Simulation summary

PBE0 gives MoSeTe (Pmma, no. 51) a theoretical largest energy gap near the Fermi level of 1.733 eV and a theoretical highest occupied to lowest unoccupied eigenvalue gap of 1.733 eV.
LDA predicts that neutral Ta$_{i}$ in TaNbO$_{5}$ (Pm, no. 6) (supercell size: 28 atoms) (remark: doubtful: the moment doesn't fit the electron count, so bands are partly filled on this k-mesh) has a theoretical largest energy gap near the Fermi level of 2.128 eV and a theoretical highest occupied to lowest unoccupied eigenvalue gap of 0.000 eV.
When Mo2S3Se (alloy, P63/mmc) is measured, the optical gap is 1.79 eV (1 layer, photoluminescence). HSEsol predicts that neutral V$_{Se}$ in Mo$_{2}$S$_{3}$Se (P3m1, no. 156) (supercell size: 24 atoms) has a theoretical largest energy gap near the Fermi level of 0.781 eV and a theoretical highest occupied to lowest unoccupied eigenvalue gap of 0.781 eV.
HSE06 predicts that TiSi$_{3}$O$_{8}$ (Cmmm, no. 65) has a theoretical largest energy gap near the Fermi level of 3.620 eV and a theoretical highest occupied to lowest unoccupied eigenvalue gap of 3.620 eV.